Calculated properties

Q: What does HSE06 give for the scandium yttrium oxide Sc₅YO₉ (P31m, trigonal)?
A: The atomic volume is 11.4 Å³ per atom.

Task: estimate the SG4 result for Fr2WOCl5 (I4mm) (+2% biaxial strain in the (001) plane).
Answer: atomic volume 31.9 Å³ per atom

Task: estimate the HISS result for GdPb₃ intermetallic (R-3m, rhombohedral).
Answer: atomic volume 28.6 Å³ per atom
Measurements on GdPb3 (Pm-3m) find a volume of 28.13 Å³/atom (diffraction).

Task: estimate the rVV10 result for Zr₃S₃Se₂Te (P3m1, trigonal).
Answer: atomic volume 25.3 Å³ per atom